First-principles data

We ran HSE06 on MnCoFe6Ni16 (Cmmm) and found that its calculated band gap is 0.00 eV.
We ran HSE06 on Sn₃CdSe₄ (R3̄m) and found that its calculated band gap is 0.15 eV.
We ran r2SCAN on Pd₂AsSe (P2₁/c) and found that its calculated band gap is 0.00 eV.
When the (101̄0) ZnAg₂La₆ surface (P3̄m1) (14.1 Å film) is calculated with r2SCAN, the calculated band gap is 0.00 eV.
We ran HSE06 on Al₆Co₆VNb₄TaLi₆ (P1) and found that its calculated band gap is 0.59 eV.
When In₂GaPBi₂ (F222) is calculated with HSE06, the calculated band gap is 0.00 eV.
When the (110) In₃CuAu₂Y₂Ca surface (Amm2) (5.4 Å film) is calculated with HSE06, the calculated band gap is 0.00 eV.
When a (001) surface slab of Zn₃Cu₂Au₄ (about 12 Å thick (on the ordered crystal's own axes), with Ag for the outermost Au) is calculated with HSE06, the calculated band gap is 0.00 eV.
When Y3Se2 (R-3c) is calculated with PBEsol, the calculated band gap is 0.00 eV.
We ran PBE0+SOC on BeZn2Se3 (P3m1) and found that its calculated band gap is 3.44 eV.
We ran r2SCAN+D3(BJ)-ATM on the (010) surface of BaInTaO5 (C2/c) (9.7 Å film) and found that its calculated band gap is 1.31 eV.
When the (100) surface of CaPb4S5 (Immm) (8.3 Å film) is calculated with SG4, the calculated band gap is 1.55 eV.
We ran HSE06 on the (001) IrLaGe₂ surface (Cmcm) (6.6 Å film) and found that its calculated band gap is 0.00 eV.
We ran r2SCAN+D4 on CdMg₂S₂Se (Cmc2₁) and found that its calculated band gap is 2.93 eV.
We ran HLE17 on BiSn₃Au₆ (Cmc2₁) and found that its calculated band gap is 0.00 eV.
When Cd0.25Zn0.75S (alloy, P63mc) is measured, the band gap is 3.2 eV (film, optical absorption). When CdZn3S4 (Pmn21) is calculated with HSE06, the calculated band gap is 2.90 eV.